compound  space group  case  theory  remark  result  experimental value
NaAcPb2S4(100) surface  I4/mmm, tetragonal  11.8 Å thin film  HSEsol  -  ionization energy 4.81 eV  -
C3NH5Br  -  I substituting for Br in a sheet, 25% I  HSE06  doubtful  ionization energy 7.16 eV  -
PuGe3(111) surface  Pm-3m, cubic  4.8 Å thin film  PBEsol  not the ground state  spin polarisation near the Fermi level 75.40 %; largest spin moment on one atom 4.981 μB  -
Na4NpO5  I4/m, tetragonal  neutral Np_Na, periodic cell with 30 atoms  PBEsol  -  mean outward shift of the defect site's first shell of neighbours -0.240 Å; largest shift of a host atom 0.409 Å  -
MgCd2SeTe2  P3m1, trigonal  -  HSE06  -  calculated widest gap near the Fermi level 1.404 eV; calculated gap between filled and empty levels 1.404 eV  -
Hf4RhCu  P4/mmm, tetragonal  -  WC  -  calculated band gap 0.00 eV  -
Fe5Pt4Pd  P4/mmm, tetragonal  -  PBEsol  -  magnetic moment 1.61 μB per atom  -
InGa2Al3P6  P3m1, trigonal  neutral V_P (next to 3 Al and 1 Ga), vs. pure elements, 48 atoms/cell  SevenNet-l3i5 (machine-learned potential)  -  formation energy 3.66 eV  -
VNi2Te3  P2_1/m, monoclinic  free-standing 2D crystal, layer count 2  HSE03  -  density of states within about 0.2 eV of the Fermi level 0.351 states/eV per atom  -
rhombohedral Bi2Te3  R-3m  -  rev-vdW-DF2  -  calculated band gap 0.26 eV  band gap 0.15 eV (rhombohedral tetradymite, spectroscopy)
Hf2Ta3Nb3C8  C2/m  N substituting for C (next to 1 Hf, 2 Nb and 3 Ta), 12.5% N  r²SCAN  -  lattice constant a 11.02 Å; lattice constant b 6.376 Å; lattice constant c 6.383 Å; mean distance from the doped site to its 6 nearest neighbours 2.305 Å; change in volume per atom -0.345 %  -
Sc3Pd2(100) surface  P4/mbm, tetragonal  10.9 Å thin film  PBEsol  -  work function 3.71 eV  -
In2SnS  I-42d, tetragonal  -  PBEsol  -  shear modulus (Hill average) 16.08 GPa; Young's modulus (Hill average) 42.83 GPa; elastic constant C11 53.24 GPa; elastic constant C12 37.36 GPa; elastic constant C13 35.50 GPa; elastic constant C33 58.77 GPa  -
WCr4Al  F-43m, cubic  Co_Cr, 1/16 substitution  HSE06  -  density of states within about 0.4 eV of the Fermi level 0.499 states/eV per atom  -
Ti3Pd5  P4/mmm, tetragonal  Cd_Ti (next to 9 Pd and 5 Ti), dopant: Cd, 16.7%  optB88-vdW  -  density of states within about 0.4 eV of the Fermi level 0.720 states/eV per atom  -
HfSn2GeO8(010) surface  Cmmm, orthorhombic  10.0 Å thin film  HISS+SOC  -  calculated smallest direct gap 4.018 eV  -
Ba2IrO4(100) surface  I4/mmm, tetragonal  6.0 Å thin film  HSE03  -  work function 3.52 eV  -
Cu3Au-type PtCu3(311) surface  -  6.6 Å thin film  r²SCAN  -  calculated band gap 0.00 eV  bulk PtCu3 (ordered L1_2, Pm-3m): band gap 0 eV (metallic, no gap)
Ca2Ir2In(100) surface  P4/mbm, tetragonal  6.9 Å thin film  HSE12s  doubtful: it includes the strain energy of another functional's geometry  surface energy 1.12 J/m²  -
CaGa3Al  I4mm, tetragonal  Zn_Al, 1/9 substitution  optB88-vdW  doubtful  density of states within about 0.4 eV of the Fermi level 0.257 states/eV per atom  -
CuHf2Bi3  P-4m2, tetragonal  Zn_Cu, 1/4 substitution  r2SCAN+SOC  -  density of states within about 0.4 eV of the Fermi level 0.501 states/eV per atom  -
Sc2Zn2O5  P-3m1, trigonal  -  SevenNet-l3i5 (machine-learned potential)  -  bulk modulus 79 GPa  -
Sc2InN3  P4/nmm, tetragonal  -  PBEsol  -  lattice constant a 3.204 Å; lattice constant c 13.64 Å  -
NbVSi  Pnma  -  PBEsol  -  volume 14.4 Å³ per atom  -